Computed values

DFT-r2SCAN predicts that rhombohedral MgNiF6 (space group R-3) has a volume of 11.0 Å³ per atom. r2SCAN+rVV10 predicts that Tl3SbO3 (space group P21/c) has a volume of 21.7 Å³ per atom. DFT-r2SCAN gives PdGe2Te2Se2 (space group R-3m) a volume of 25.3 Å³ per atom. DFT-PBE predicts that Y4Sb3 (space group I-43d) has a volume of 27.9 Å³ per atom. In experiments on it, the volume is 26.47 Å³/atom (diffraction).